DFT results

[DFT-PBEsol] cubic VRuGe (F-43m, No. 216): formation energy from the elements = -0.10 eV/atom
[DFT-r2SCAN] Sr2FeO3F (P4/nmm): density ρ = 5.07 g cm⁻³, energy relative to competing phases = 6 meV per atom, cohesive energy = 5.40 eV/atom
[r2SCAN+rVV10] hexagonal Ag2B4O7 (P-6, No. 174): formation energy from the elements = -2.01 eV/atom
[PBE against the same mixture] CaNi3O6 (C2/m), compare: mixture: E(compound) − E(competing-phase mixture) in DFT-PBE = -13 meV per atom
[an optimally tuned hybrid (PBE-based, with a spin-orbit correction)] tetragonal NaTlTc2O8 (I-4, No. 82): theoretical direct–fundamental bandgap difference (optimally tuned hybrid functional) = 0.26 eV
[DFT-PBE] tetragonal CsScF4 (P4/mmm, No. 123): density ρ = 3.61 g cm⁻³, energy relative to competing phases = 8 meV per atom, cohesive energy = 5.19 eV/atom
[a study of an altermagnet's splitting in HSE06 (with r2SCAN's k-mesh correction)] tetragonal LiMnAs (P4_222, No. 93): mean altermagnetic spin-splitting energy calculated with the HSE06 hybrid functional = 0.033 eV
[DFT-r2SCAN] tetragonal SrGa4 (I4/mmm, No. 139): theoretical bandgap = 0.00 eV
[DFT-PBE] tetragonal OsAl2 (I4/mmm, No. 139): atomic volume = 14.1 Å³ per atom
[DFT-PBE] orthorhombic HfCrGe (Pnma, No. 62): net magnetization = 0.00 Bohr magnetons per atom
[DFT-r2SCAN] rhombohedral Tl2Si(BO3)2 (R-3m, No. 166): net magnetization = 0.00 Bohr magnetons per atom
[DFT-PBE] stannite copper cobalt germanium sulfide: atomic volume = 18.4 Å³ per atom [measured: volume 18.35 Å³/atom (diffraction)]
[DFT-r2SCAN] orthorhombic ScCrO2(OH)2 (Fdd2, No. 43): formation energy from the elements = -2.33 eV/atom
[r2SCAN+U+rVV10] monoclinic MnThI6 (C2, No. 5): density ρ = 5.25 g cm⁻³, energy relative to competing phases = 19 meV per atom
[r2SCAN+U+V (U and V by linear response)] monoclinic CuMn2F6 (P2, No. 3), element: Cu: maximum local magnetic moment (r2SCAN+U+V) = 4.31 μ_B
[DFT-HSE06] Na2ICl3 (R-3m): theoretical bandgap = 2.38 eV